ZnLa2PbO6 (R-3) by MACE-MPA-0 (machine-learned potential) -> formation energy -2.4 eV/atom
Zr5W3 (P4/mmm) by SevenNet-l3i5 (machine-learned potential) (remark: doubtful: it relaxed to a cell whose proportions differ from the given one's by over 8%) -> formation energy 0.1 eV/atom
Y3PdZn2 (P4/mmm) by MS2 (remark: doubtful: it includes the strain energy of another functional's geometry) -> formation energy -0.5 eV/atom
Zr3PO (R-3) by revTPSS (remark: doubtful: it includes the strain energy of another functional's geometry) -> formation energy -1.6 eV/atom
Zn4SSe3 (Pmn21) by DFT (PBEsol) -> formation energy -0.7 eV/atom
HfNi2Sb (Fm-3m) by r2SCAN meta-GGA (remark: doubtful: it includes the strain energy of another functional's geometry) -> formation energy -0.4 eV/atom
CsHgScF6 (P312) by r2SCAN meta-GGA -> formation energy -3.1 eV/atom
TiFe2Si3 (Cmmm) by PET-OMat-S (machine-learned potential) -> formation energy -0.3 eV/atom
RhSn2 (Fm-3m) by BEEF-vdW (remark: doubtful: it includes the strain energy of another functional's geometry) -> formation energy -0.3 eV/atom
Nb5Mn (P4/mmm) by RPA@r2SCAN (remark: doubtful: the reference from which the result counts may be unsound) -> formation energy 0.0 eV/atom
Sc3NbCo4 (P4/mmm) by r2SCAN meta-GGA -> formation energy -0.3 eV/atom
TaPt5 (P-62m) by BEEF-vdW -> formation energy -0.5 eV/atom
MoNiB2 (Pnma) by SevenNet-l3i5 (machine-learned potential) (remark: doubtful: it relaxed to a cell whose proportions differ from the given one's by over 8%) -> formation energy -0.4 eV/atom
Nb2MoGe2 (P4/mbm) by r2SCAN meta-GGA -> formation energy -0.3 eV/atom
Mn3Al5 (P4/mmm) by DFT (PBEsol) -> formation energy -0.2 eV/atom
Ag3HfBr7 (Cm) by DFT-LDA (remark: doubtful: it includes the strain energy of another functional's geometry) -> formation energy -1.0 eV/atom
Au3Ag4Cu2In3 (P3m1) by r2SCAN meta-GGA -> formation energy 0.1 eV/atom
MgLaNi2Sb2 (P-3m1) by mBEEF -> formation energy -0.7 eV/atom
PbHg3SeTe3 (Pmm2) by PET-OMat-S+D3(BJ) (machine-learned potential) -> formation energy -0.1 eV/atom
CuScTe2 (I-42d) by HSE06 hybrid DFT -> formation energy -0.8 eV/atom
Mg2SnCdS4 (C2/m) by DFT (PBEsol) -> formation energy -0.9 eV/atom
C4H3IN2 (Pnma) by rVV10 -> formation energy 0.0 eV/atom
RuFeNi4 (Pmmm) by r2SCAN meta-GGA (remark: doubtful: it includes the strain energy of another functional's geometry) -> formation energy 0.0 eV/atom
Ga4SbAs3 (Cmc21) by SCAN (remark: doubtful: it includes the strain energy of another functional's geometry) -> formation energy -0.3 eV/atom
Ag2CuSnS4 (I-42m) by PET-OMat-S (machine-learned potential) -> formation energy -0.2 eV/atom
W2N (P-31m) by OFR2 -> formation energy -0.1 eV/atom; vs observed: W2N (Fm-3m): formation enthalpy -71 kJ/mol (298 K)
Sc5GeS4 (I4/m) by DFT (PBEsol) -> formation energy -1.8 eV/atom
Hf2ZnC (Cmcm) by DFT (PBEsol) -> formation energy -0.7 eV/atom
CoAg6Al (P4/mmm) by r2SCAN meta-GGA (remark: doubtful: it includes the strain energy of another functional's geometry) -> formation energy 0.1 eV/atom
Pd3In7 (Im-3m) by mBEEF -> formation energy -0.5 eV/atom; vs observed: formation enthalpy -430 kJ/mol (at 300 K, by direct drop calorimetry)
AgHBr2 (I4/mcm) by DFT (PBEsol) -> formation energy -0.3 eV/atom
Gd3Pt2AuIn3 (P-62m) by DFT (PBEsol) -> formation energy -0.9 eV/atom